| formula | symmetry | case | experiment | method | remark | result |
|---|---|---|---|---|---|---|
| ZnInAsTe | R3m, rhombohedral | (112̄0)-oriented surface, film thickness 6.4 Å | - | r2SCAN | - | electron affinity 4.23 eV |
| A15 trimolybdenum silicide | Pm3̄n, cubic | - | - | r2SCAN | - | density of states within about 0.4 eV of the Fermi level 0.468 states/eV per atom |
| HPbOI | C2/m, monoclinic | isolated sheet, thickness of 2 layers | - | BEEF-vdW | - | electron affinity 3.68 eV |
| Ni12Sn3Sb | P4/mmm | - | - | r2SCAN | - | lattice constant a 3.688 Å; lattice constant c 14.75 Å |
| La2Cu3GaGe4 | P-4m2 | neutral Ga-on-Ge antisite (site 2 of 3), 30-atom cell | - | r²SCAN+D3(BJ) | - | density of states within about 0.4 eV of the Fermi level 0.255 states/eV per atom |
| In2AlGa5As6Sb2 | P3m1 | middle pair | - | r2SCAN | - | interaction energy of the pair (negative for attraction) -0.159 eV |
| Ba₅P₄ | Cmce, orthorhombic | (001)-oriented surface, film thickness 12.5 Å | - | HSE06 | - | mean distance to the nearest neighbour 2.971 Å; distance between the film's outermost nuclei 10.77 Å; shortest distance between two atoms 2.250 Å |
| Ti₅InBi₂ | C2/c, monoclinic | neutral In on the Bi site (In_Bi), 32 atoms/cell | - | rMS-RPBEl | - | density of states within about 0.4 eV of the Fermi level 0.966 states/eV per atom |
| actinium oxide | P3̄m1, trigonal | N at the O position (N_O) (6-fold site), 1 in every 27 substituted | - | MS1 | - | net spin moment of the cell 0.998 μB; largest spin moment on one atom 0.539 μB |
| In₅N₂PAs₂ | Imm2, orthorhombic | neutral In monovacancy (V_In) (next to 3 N), 30-atom simulation cell, with respect to the elemental phases | - | PBEsol | - | formation energy 3.89 eV |
| Cd7ZnO8 | P4/mmm | - | - | r2SCAN | doubtful: the average over energy may be far from the value at the Fermi level itself, and can even change the other way | density of states within about 0.4 eV of the Fermi level 0.162 states/eV per atom |
| Ni₇Sn₈ | P2/m, monoclinic | neutral Ni monovacancy (V_Ni) (site 1 of 5), 30-atom cell, Ni-rich growth conditions | - | PBEsol | - | formation energy 0.44 eV |
| Co₆PdNi | P3m1, trigonal | (112̄0)-oriented surface, film thickness 6.3 Å | - | r²SCAN+rVV10 | - | work function 4.57 eV |
| Ba2Ca2PBiO | I4mm | neutral Ca interstitial, 35-atom cell, from the pure elements | - | PET-OMat-S (machine-learned potential) | - | formation energy 2.06 eV |
| Rh₂Pt | P3̄m1, trigonal | Al at the Pt position (Al_Pt), 1 in every 9 substituted | - | r2SCAN | - | density of states within about 0.4 eV of the Fermi level 1.303 states/eV per atom |
| ordered Ru₂ZnSn₀.₅Ge₀.₅ | P4/mmm, tetragonal | Pb at the Sn position (Pb_Sn), 1 in every 4 substituted | - | HSE06 | - | density of states within about 0.4 eV of the Fermi level 0.715 states/eV per atom |
| chromium disilicide | Fddd, orthorhombic | - | CrSi2 (P6422): volume = 12.02 Å³/atom (diffraction) | PBEsol | - | volume 11.6 Å³/atom |
| HfTa | Pm3̄m, cubic | - | - | r2SCAN | - | density of states within about 0.4 eV of the Fermi level 1.628 states/eV per atom |
| ZrTi2Sn2S10 | P3m1 | P substituting for S (site 6 of 10), 1 in 30 | - | HSE06+D3(BJ) | doubtful: a hybrid seldom loses a moment, so this one has probably kept a false state from its start | theoretical widest gap near the Fermi level 0.910 eV; theoretical gap between filled and empty levels 0.000 eV; net spin moment of the cell 0.000 μB; largest spin moment on one atom 0.000 μB |
| Ni₈Ge | I4/mmm, tetragonal | neutral H interstitial (Hᵢ), 27 atoms/cell | - | r2SCAN | - | density of states within about 0.4 eV of the Fermi level 0.990 states/eV per atom; net spin moment of the cell 11.29 μB; largest spin moment on one atom 0.597 μB |
| PtPdNi₃ | C2/m, monoclinic | Co at the Pd position (Co_Pd), 1 in every 6 substituted | - | PET-OMat-S (machine-learned potential) | - | substitution energy 0.06 eV |
| Ti₄WGe₃ | I4/mcm, tetragonal | (101)-oriented surface, film thickness 6.8 Å | - | r2SCAN | - | mean distance to the nearest neighbour 2.592 Å; distance between the film's outermost nuclei 5.647 Å; shortest distance between two atoms 2.547 Å |
| ordered Hg₀.₂Zn₀.₈S₀.₄Te₀.₆ | Cm, monoclinic | (010)-oriented surface, film thickness 4.1 Å | - | vdW-DF3-opt1 | - | theoretical band gap 2.15 eV |
| Sc₃AsTe₂ | C2/c, monoclinic | (010)-oriented surface, film thickness 6.0 Å | - | HSE06 | - | theoretical band gap 0.00 eV |